Calculated properties

formula & symmetry & experimental value & method & cell volume per atom [Å^3/atom] \\
\hline
MnP-type PtGe & Pnma & volume 16.08 Å³/atom (diffraction) & PBEsol & 16.2 \\
TlBi & F-43m & - & PBE & 42.7 \\
Fe4TeSeO12 & Cmmm, No. 65 & - & SevenNet-0 (machine-learned potential) & 10.8 \\
NaSnS2 & R-3m, No. 166 & - & SevenNet-l3i5 (machine-learned potential) & 22.7 \\
cadmium selenide & Fm-3m, No. 225 & CdSe (P63mc): volume 28.05 Å³/atom (diffraction) & PET-OMat-S (machine-learned potential) & 23.7 \\
B19 TiPd & - & TiPd (Pm-3m): volume 16.08 Å³/atom (diffraction) & PBE & 15.8 \\
ordered InP0.25As0.75 & Amm2, No. 38 & - & GFN1-xTB (tight binding) & 27.7 \\
ZrInC2 & P2/m, No. 10 & - & PET-OMAD-S (machine-learned potential) & 13.2 \\